RbKZn<sub>2</sub>F<sub>6</sub> (Fm-3m)
functional: PBEsol
formation energy per atom: -2.54 eV atom⁻¹

TiVMnFe (P4mm), under 2.5 GPa
functional: PBEsol
remark: doubtful: the average over energy may be far from the value at the Fermi level itself, and can even change the other way
density of states within about 0.2 eV of the Fermi energy: 0.289 states/eV per atom

TiSiC<sub>2</sub> (P6<sub>3</sub>mc)
functional: r2SCAN
hole effective mass (harmonic mean over directions): 1.835 m_0

NbRu2Al (P4/mmm)
functional: PBEsol
remark: doubtful: it includes the strain energy of another functional's geometry
formation energy per atom: -0.55 eV atom⁻¹

GaScN2 (P3m1)
functional: PBEsol+SOC
theoretical E<sub>g</sub>: 2.02 eV

L21 TiRu<sub>2</sub>Al
functional: r2SCAN
mean atomic volume: 13.9 Å³/atom

MgAl2 (P-3m1), on the lattice of CdAl2
functional: PET-OMat-S (machine-learned potential)
remark: without LO-TO splitting
highest optical phonon frequency at Γ: 211 1/cm

wurtzite cadmium sulphide
functional: PBE+D3(BJ)
polycrystalline shear modulus in the Voigt-Reuss-Hill approximation: 15.87 GPa
polycrystalline Young's modulus (Hill): 43.74 GPa
stiffness matrix element C11: 81.96 GPa
stiffness matrix element C12: 51.82 GPa
stiffness matrix element C13: 44.46 GPa
stiffness matrix element C33: 92.52 GPa
measured: shear modulus 15 GPa (hexagonal, 293 K, polycrystal average from single-crystal data), Young's modulus 45 GPa, C11 81 GPa (wurtzite, single crystal, isothermal, static bending and torsion), C12 54 GPa, C13 46.2 GPa (hexagonal, single crystal, constant electric field), C33 93.8 GPa

Zn<sub>4</sub>SSe<sub>2</sub>Te (I-4)
functional: PBE
softest optical mode frequency at q = 0 (negative if unstable): 66.23 1/cm

Mo<sub>2</sub>S<sub>3</sub>Te (P3m1)
functional: GW (G0W0 from PBE)
theoretical E<sub>g</sub>: 0.78 eV

PtNiCu<sub>2</sub>Al<sub>4</sub> (Pmm2), +6.75% shear, axes [001] and [010]
functional: PBE
remark: doubtful
shearing stress: 1.424 GPa

CuAu-ordered silver indium selenide (P-4m2)
functional: LDA
formation energy per atom: -0.34 eV atom⁻¹
measured: AgInSe2 (I-42d): formation enthalpy -241.8 kJ/mol

AsVSe<sub>2</sub>Te<sub>2</sub> (P2/m), constrained to the SbVSe<sub>2</sub>Te<sub>2</sub> lattice
functional: PBE+D3(BJ)
mean NN distance: 2.595 Å
mean As-site bond distance (CN = 6): 2.745 Å

3R-gallium selenide, +3% equibiaxial strain in (0001)
functional: LDA
mean atomic volume: 24.5 Å³/atom
measured: unstrained GaSe (P63/mmc): volume 24.24 Å³/atom (diffraction)

LuScAl<sub>2</sub>O<sub>6</sub> (P4/mmm)
functional: SevenNet-0 (machine-learned potential)
mean atomic volume: 9.9 Å³/atom

SnSrRu<sub>2</sub>O<sub>6</sub> (Imm2)
functional: SevenNet-0 (machine-learned potential)
bulk modulus K: 118 GPa

PbTaTe<sub>3</sub> (P6<sub>3</sub>/mmc)
functional: PBE
density of states within about 0.2 eV of the Fermi energy: 0.584 states/eV per atom

Hf<sub>2</sub>ZrGeO<sub>8</sub> (Amm2)
functional: mBJ
remark: doubtful
hole effective mass (harmonic mean over directions): 2.268 m_0

Pb<sub>2</sub>ZrHfO<sub>6</sub> (P4/mmm)
functional: PBE
formation energy per atom: -2.45 eV atom⁻¹

Ir<sub>2</sub>NiGe<sub>2</sub>Si (P3m1)
functional: PBEsol
formation energy per atom: -0.16 eV atom⁻¹

Tl4Ga4SSe7 (Pm), +2% biaxial strain in the (001) plane
functional: rev-vdW-DF2
cell parameter a: 6.990 Å
lattice constant b: 4.009 Å
c-axis lattice parameter: 16.05 Å
density: 6.208 g cm⁻³
mean NN distance: 2.553 Å
shortest bond length from S to its first coordination sphere: 2.627 Å

Ge<sub>7</sub>S<sub>2</sub>Se<sub>5</sub> (C2/m)
functional: PBE
formation energy per atom: -0.26 eV atom⁻¹

ZrW<sub>2</sub>TiSi<sub>4</sub> (Pm)
functional: PBEsol
mean atomic volume: 14.8 Å³/atom

AuTlSe<sub>2</sub> (I-4m2), under biaxial strain of +1% in the (001) plane, other dimensions fixed
functional: PBEsol
density of states within about 0.2 eV of the Fermi energy: 0.720 states/eV per atom
average electron speed at the Fermi level: 4.217 10⁵ m/s
elastic strain energy: 1.021 meV per atom
average in-plane stress (tensile positive): 0.748 GPa

WMoO<sub>4</sub> (P-6m2)
functional: optB88-vdW
formation energy per atom: -2.18 eV atom⁻¹

MnFe<sub>3</sub> (Pmm2), +1.6% equibiaxial strain in (010)
functional: PBEsol
density of states within about 0.2 eV of the Fermi energy: 1.116 states/eV per atom
average electron speed at the Fermi level: 3.003 10⁵ m/s
elastic strain energy: 10.86 meV per atom
average in-plane stress (tensile positive): 10.34 GPa

ZrNbO<sub>4</sub> (P-4m2)
functional: SCAN
density of states within about 0.2 eV of the Fermi energy: 0.650 states/eV per atom

YAl2N3 (Cmc21)
functional: HSE06@PBE
theoretical E<sub>g</sub>: 3.63 eV

Na2Mg3Te4 (P-43m)
functional: PET-OMAD-S (machine-learned potential)
remark: without LO-TO splitting
highest optical phonon frequency at Γ: 272 1/cm

Pb<sub>4</sub>Sn<sub>3</sub>S<sub>5</sub>Se<sub>2</sub> (R3m), under biaxial strain of -3% in the (0001) plane, other dimensions fixed
functional: PBE
elastic strain energy: 18.80 meV per atom
average in-plane stress (tensile positive): -3.892 GPa

Ti2CdPb (Pmmm), +0.75% biaxial strain in the (001) plane
functional: PBE
softest optical mode frequency at q = 0 (negative if unstable): 63.50 1/cm

Ge<sub>3</sub>Si<sub>5</sub> (Pmm2), +4.5% equibiaxial strain in (001)
functional: GFN1-xTB (tight binding)
remark: without LO-TO splitting
highest optical phonon frequency at Γ: 389 1/cm